{"formula": "PdInSn2", "sg": "#164", "xc": "DFT (PBEsol)", "DOS near E_F (about ±0.2 eV) [states/eV per atom]": 0.407, "avg. Fermi velocity v_F [10⁵ m/s]": 7.322}
{"formula": "WMoS2Se2", "sg": "#187", "case": "-1.2% biaxial strain in the (0001) plane", "xc": "GW (G₀W₀@PBE)", "calculated bandgap energy [eV]": 1.4, "expt.": "WMoS2Se2 (alloy, P63/mmc): optical gap 1.74 eV (nanostructure, UV-Vis absorbance)"}
{"formula": "Cr3RuAs4", "sg": "#10", "xc": "PET-OMat-S (machine-learned potential)", "remark": "without LO-TO splitting", "highest optical phonon frequency at Γ [cm-1]": 271}
{"formula": "WMoS4", "case": "2D form", "xc": "DFT (PBEsol)", "remark": "doubtful: it includes the strain energy of another functional's geometry", "ΔE_f [eV/atom]": -0.9}
{"formula": "HfZr2Nb2N5", "sg": "#160", "case": "at 4 GPa", "xc": "r2SCAN meta-GGA", "mean atomic volume [Å3/atom]": 11}
{"formula": "Sm3Fe2Ge7", "sg": "#65", "xc": "DFT (PBE)", "ΔE_f [eV/atom]": -0.6}
{"formula": "HfTi3N4", "sg": "#221", "xc": "PET-OMAD-S (machine-learned potential)", "Hill-averaged shear modulus G_H [GPa]": 154.4, "Hill-averaged Young's modulus [GPa]": 383.4, "elastic tensor component C11 [GPa]": 560.6, "elastic tensor component C12 [GPa]": 90.15, "elastic tensor component C44 [GPa]": 115.8}
{"formula": "Mg5Zn2O7", "sg": "#12", "xc": "MACE-MPA-0+D3(BJ) (machine-learned potential)", "B_0 [GPa]": 165}
{"formula": "Pb4SSe2Te", "sg": "#160", "case": "-1% biaxial strain in the (0001) plane", "xc": "DFT (PBE)", "m_e* [m₀]": 0.14}
{"formula": "Ta2O5", "sg": "Cmmm", "case": "+3% uniaxial strain along [001], other dimensions held", "xc": "DFT (PBE)", "remark": "doubtful", "strain energy [meV per atom]": 24.40}
{"formula": "Fe5Co3", "sg": "#229", "case": "+0.8% biaxial strain in the (001) plane", "xc": "EAM (force field)", "strain energy [meV per atom]": 0.696, "mean biaxial stress (tension positive) [GPa]": 1.227}
{"formula": "SnPbS2", "sg": "#123", "case": "+3% shear strain between [110] and [001]", "xc": "MACE-MPA-0 (machine-learned potential)", "remark": "without LO-TO splitting", "highest optical phonon frequency at Γ [cm-1]": 127}
{"formula": "YHg", "sg": "#221", "case": "+2% biaxial strain in the (001) plane", "xc": "DFT (PBEsol)", "calculated bandgap energy [eV]": 0.0}
{"formula": "Sn3Si5", "sg": "#156", "xc": "DFT (PBEsol)", "DOS near E_F (about ±0.2 eV) [states/eV per atom]": 0.219}
{"formula": "langasite-type Ba3Ga3Si2NbO14", "case": "+5.4% shear strain between [1-100] and [0001]", "xc": "PET-OMat-S (machine-learned potential)", "strain energy [meV per atom]": 6.678, "shear stress [GPa]": 2.636}
{"formula": "InAlS3", "sg": "R3c", "xc": "MACE-MPA-0 (machine-learned potential)", "Hill-averaged shear modulus G_H [GPa]": 31.63, "Hill-averaged Young's modulus [GPa]": 83.91, "elastic tensor component C11 [GPa]": 136.7, "elastic tensor component C12 [GPa]": 69.39, "elastic tensor component C13 [GPa]": 47.99, "elastic tensor component C33 [GPa]": 125.8}
{"formula": "ZrSnSe4", "case": "2D form", "xc": "DFT (PBEsol)", "remark": "without LO-TO splitting", "highest optical phonon frequency at Γ [cm-1]": 242}
{"formula": "cubic double perovskite ScBa2TaO6", "case": "P4/mmm order with 100% unlike pairs", "xc": "r2SCAN meta-GGA", "density [g/cm³]": 7.061, "average distance from each atom to its closest neighbor [Å]": 2.196, "a [Å]": 8.248, "expt.": "ScBa2TaO6 (Fm-3m): a = 8.226 Å (powder, synchrotron X-ray diffraction)"}
{"formula": "AgV3O8", "sg": "P21/m", "xc": "PBE+U", "largest atomic spin magnetic moment [μ_B]": 0.000}
{"formula": "AsAlN2", "sg": "#156", "xc": "DFT (PBE)", "mean atomic volume [Å3/atom]": 15}
{"formula": "HfSe2", "case": "2D form", "xc": "LAK", "m_e* [m₀]": 0.40}
{"formula": "SnSi5C6", "sg": "#156", "case": "at 1.5 GPa", "xc": "PET-OMat-S (machine-learned potential)", "lowest zone-center optical phonon frequency (negative if imaginary) [cm-1]": 88.34}
{"formula": "Fe3CoMn3", "sg": "Cm", "case": "+0.5% biaxial strain in the (100) plane", "xc": "r2SCAN meta-GGA", "remark": "doubtful", "DOS near E_F (about ±0.2 eV) [states/eV per atom]": 1.476, "strain energy [meV per atom]": 0.699, "mean biaxial stress (tension positive) [GPa]": 2.176}
{"formula": "h-BN", "sg": "#194", "case": "+1.6% uniaxial strain along [1-100]", "xc": "rev-vdW-DF2", "mean lateral strain ε_lat [%]": -0.112}
{"formula": "SbTaCl8", "sg": "#3", "xc": "DFT (PBE)", "m_e* [m₀]": 2.20}
{"formula": "SrSnO3", "sg": "#186", "xc": "r2SCAN meta-GGA", "ΔE_f [eV/atom]": -2.2}
{"formula": "IrPt2NiSi4", "sg": "#6", "case": "-1.5% biaxial strain in the (100) plane", "xc": "DFT (PBEsol)", "DOS near E_F (about ±0.2 eV) [states/eV per atom]": 0.243, "strain energy [meV per atom]": 6.723, "mean biaxial stress (tension positive) [GPa]": -4.970}
{"formula": "Li2GeO3", "sg": "#36", "case": "+0.5% biaxial strain in the (010) plane", "xc": "DFT (PBE)", "mean atomic volume [Å3/atom]": 11, "expt.": "unstrained Li2GeO3 (Cmc21): volume 10.66 Å³/atom (diffraction)"}
{"formula": "GdRu2", "sg": "#227", "case": "-2.4% biaxial strain in the (001) plane", "xc": "DFT-LDA", "DOS near E_F (about ±0.2 eV) [states/eV per atom]": 1.092, "spin polarization around the Fermi energy [%]": 8.73, "largest atomic spin magnetic moment [μ_B]": 6.782, "strain energy [meV per atom]": 6.178, "mean biaxial stress (tension positive) [GPa]": -2.382}
{"formula": "wurtzite MgTe", "case": "+1% biaxial strain in the (0001) plane", "xc": "DFT-LDA", "calculated minimum vertical band gap [eV]": 2.308, "expt.": "unstrained MgTe (β, wurtzite, P63mc): band gap 3.49 eV (direct)"}
{"formula": "BaCaZr2O6", "sg": "#123", "xc": "DFT-LDA", "ΔE_f [eV/atom]": -3.7}
{"formula": "Pb3CdS4", "sg": "#166", "case": "+2% biaxial strain in the (0001) plane", "xc": "DFT (PBE)", "mean atomic volume [Å3/atom]": 26}